In experiments on undoped BiB3O6 (C2), the band gap is 4.55 eV (single crystal). According to mBJ, a neutral B vacancy (4-fold site) in alpha-BiB3O6 (C2) (30-atom cell) (remark: doubtful) has a theoretical widest gap in the density of states around E_F of 1.305 eV.